DFT (PBEsol) predicts that a neutral S vacancy in RbInS2 (space group I4/mcm) (32-atom cell) has a computed max. energy gap near E_F of 1.514 eV and a computed highest occupied to lowest unoccupied eigenvalue gap of 1.514 eV.
HSE06@PBE gives Hf3ZrO8 (space group P-42m) a computed max. energy gap near E_F of 6.421 eV and a computed highest occupied to lowest unoccupied eigenvalue gap of 6.421 eV.
HSE06 hybrid DFT predicts that HfTiO4 (space group I-4m2) has a computed max. energy gap near E_F of 3.791 eV and a computed highest occupied to lowest unoccupied eigenvalue gap of 3.791 eV. When HfTiO4 (orthorhombic, Pbcn) is measured, the optical gap is 3.42 eV (nanostructure, nanocrystalline sputtered film, allowed indirect transition, optical transmission).
r²SCANh predicts that a germanium-for-gallium substitution (Ge(Ga)) (site 2 of 3) in Ga3AlO6 (space group R3) (with 16.7% germanium) has a computed max. energy gap near E_F of 2.882 eV, a computed highest occupied to lowest unoccupied eigenvalue gap of 0.370 eV, a net spin magnetic moment per cell of 1 Bohr magnetons and a maximum site-projected spin moment of 0.212 Bohr magnetons. As measured, Al0.5Ga1.5O3 (alloy, monoclinic beta, C2/m) has a band gap of 5.15 eV (film, XPS energy loss onset).
HSE06 hybrid DFT gives a silicon-for-nitrogen substitution (Si(N)) (site 6 of 6) in InAl5N6 (space group P3m1) (1 of 24 replaced) a computed max. energy gap near E_F of 0.490 eV and a computed highest occupied to lowest unoccupied eigenvalue gap of 0.000 eV.
HSE06 hybrid DFT predicts that a neutral oxygen-site vacancy (V(O)) (4-fold site) in Hf2ZrTiO8 (space group I-42m) (24-atom supercell) has a computed max. energy gap near E_F of 2.999 eV and a computed highest occupied to lowest unoccupied eigenvalue gap of 1.602 eV.
HSE06@PBE predicts that Mg4CdZnO6 (space group P-3m1) has a computed max. energy gap near E_F of 3.944 eV and a computed highest occupied to lowest unoccupied eigenvalue gap of 3.944 eV.
PBE+D3(BJ) predicts that Mo4S3Se5 (space group Pm) has a computed max. energy gap near E_F of 0.724 eV and a computed highest occupied to lowest unoccupied eigenvalue gap of 0.724 eV.
TPSS predicts that a neutral aluminum-site vacancy (V(Al)) (next to 4 As) in Al4PAs2Sb (space group P3m1) (32-atom supercell) has a computed max. energy gap near E_F of 0.719 eV and a computed highest occupied to lowest unoccupied eigenvalue gap of 0.000 eV.
SCAN gives In5P3As2 (space group Cm) a computed max. energy gap near E_F of 0.458 eV and a computed highest occupied to lowest unoccupied eigenvalue gap of 0.458 eV. When In5P3As2 (alloy, F-43m) is measured, the band gap is 0.93 eV (film, 4 K, photoluminescence).
HSE06@PBE predicts that K4ZnPAs (space group R3m) has a computed max. energy gap near E_F of 1.464 eV and a computed highest occupied to lowest unoccupied eigenvalue gap of 1.464 eV.
HSE06@PBE gives a neutral oxygen-site vacancy (V(O)) (next to 1 Al and 1 As) in Al2AsPO8 (space group P222) (24-atom supercell) a computed max. energy gap near E_F of 5.504 eV and a computed highest occupied to lowest unoccupied eigenvalue gap of 5.504 eV.
r2SCAN meta-GGA predicts that wurtzite BP (space group P63mc) has a computed max. energy gap near E_F of 1.280 eV and a computed highest occupied to lowest unoccupied eigenvalue gap of 1.280 eV. In the lab, BP (zinc blende, F-43m) shows a band gap of 2.0 eV.
PBE0@PBE gives a neutral oxygen-site vacancy (V(O)) (next to 4 Mg) in MgZnO2 (space group P3m1) (32-atom supercell) a computed max. energy gap near E_F of 1.711 eV and a computed highest occupied to lowest unoccupied eigenvalue gap of 1.711 eV. Experimentally, Mg0.5Zn0.5O (alloy) has a band gap of 4.5 eV (film).
HSE06 hybrid DFT gives a boron-for-beryllium substitution (B(Be)) in α-BeI2 (with 25% boron) a computed max. energy gap near E_F of 2.467 eV and a computed highest occupied to lowest unoccupied eigenvalue gap of 0.000 eV.
DFT (PBEsol) predicts that C substituting for N (site 6 of 8) in GeSi5N8 (space group Pm) (1 in 16) has a computed max. energy gap near E_F of 2.920 eV and a computed highest occupied to lowest unoccupied eigenvalue gap of 0.317 eV.
DFT-LDA gives a copper-for-nickel substitution (Cu(Ni)) in half-Heusler ZrNiSn (space group F-43m) (with 12.5% copper) a computed max. energy gap near E_F of 0.512 eV and a computed highest occupied to lowest unoccupied eigenvalue gap of 0.000 eV. In experiments on undoped ZrNiSn (half-Heusler, F-43m), the band gap is 0.5 eV (single crystal, angle-resolved photoemission spectroscopy).
HSE06 hybrid DFT gives Hf2TiVO8 (space group P2/m) (remark: doubtful) a computed max. energy gap near E_F of 2.842 eV.
DFT (PBEsol) gives Ba3ZrSn2O9 (space group P4/mmm) a computed max. energy gap near E_F of 1.570 eV and a computed highest occupied to lowest unoccupied eigenvalue gap of 1.570 eV.
PBE+D3(BJ) gives LiH (space group I4/mmm) (-1% biaxial strain in the (001) plane) a computed max. energy gap near E_F of 2.709 eV and a computed highest occupied to lowest unoccupied eigenvalue gap of 2.709 eV.
r²SCANh gives Y substituting for Sc in ScInAl2N4 (space group I-4) (1 in 4) a computed max. energy gap near E_F of 3.390 eV and a computed highest occupied to lowest unoccupied eigenvalue gap of 3.390 eV.
HSE06@PBE predicts that a neutral silicon self-interstitial (Si(i)) in Pb6SiO8 (space group P63mc) (30-atom supercell) (remark: doubtful) has a computed max. energy gap near E_F of 0.984 eV.
HSE06@PBE gives a neutral gallium-on-aluminum antisite defect (Ga(Al)) in InGaAlP3 (space group P3m1) (24-atom supercell) a computed max. energy gap near E_F of 1.760 eV and a computed highest occupied to lowest unoccupied eigenvalue gap of 1.760 eV.
HSE06 hybrid DFT gives NaLiNb2O6 (space group R3) a computed max. energy gap near E_F of 4.617 eV and a computed highest occupied to lowest unoccupied eigenvalue gap of 4.617 eV.
HSEsol gives WMoS4 (space group P-3m1) a computed max. energy gap near E_F of 1.317 eV and a computed highest occupied to lowest unoccupied eigenvalue gap of 1.317 eV. Experimentally, WMoS4 (alloy, P63/mmc) has a band gap of 1.4 eV (photoluminescence at ambient conditions).
HSE06 hybrid DFT predicts that HfSnS2Se2 (space group P3m1) has a computed max. energy gap near E_F of 1.432 eV and a computed highest occupied to lowest unoccupied eigenvalue gap of 1.432 eV.
DFT (PBEsol) predicts that a fluorine-for-oxygen substitution (F(O)) (3-fold site) in Ag3VO4 (space group P-1) (1 of 16 replaced) has a computed max. energy gap near E_F of 0.591 eV and a computed highest occupied to lowest unoccupied eigenvalue gap of 0.000 eV.
mBJ predicts that an oxygen-for-nitrogen substitution (O(N)) (next to 4 Sc and 2 Y) in YSc3AlN5 (space group Cm) (1 of 15 replaced) has a computed max. energy gap near E_F of 1.349 eV and a computed highest occupied to lowest unoccupied eigenvalue gap of 0.000 eV.
r²SCAN+D3(BJ) gives AgAlAs2P2 (space group C2) a computed max. energy gap near E_F of 1.178 eV and a computed highest occupied to lowest unoccupied eigenvalue gap of 1.178 eV.
r²SCAN+D3(BJ)-ATM gives a neutral sulfur-site vacancy (V(S)) (4-fold site) in Mo2SBr2 (space group Cmcm) (30-atom supercell) a computed max. energy gap near E_F of 1.333 eV and a computed highest occupied to lowest unoccupied eigenvalue gap of 1.333 eV. In the lab, undoped Mo2SBr2 (Cmcm) shows a band gap of 1.64 eV (292 K, scanning tunnelling spectroscopy).
DFT (PBEsol) gives ZnSiN2 (space group R3m) (-1.2% biaxial strain in the (0001) plane, indexed on the ordered cell) a computed max. energy gap near E_F of 0.813 eV and a computed highest occupied to lowest unoccupied eigenvalue gap of 0.813 eV.
DFT-LDA predicts that a neutral Sn vacancy in TiSnS4 (space group I-4) (30-atom cell) has a computed max. energy gap near E_F of 0.660 eV and a computed highest occupied to lowest unoccupied eigenvalue gap of 0.660 eV.